Calculations on tetragonal cobalt(II) fluoride (CoF$_2$) (P4$_2$/mnm, no. 136) with revPBE yield an average volume per atom of 12.5 Å3/atom. Measurements on CoF2 (P42/mnm) find a volume of 11.69 Å³/atom (diffraction).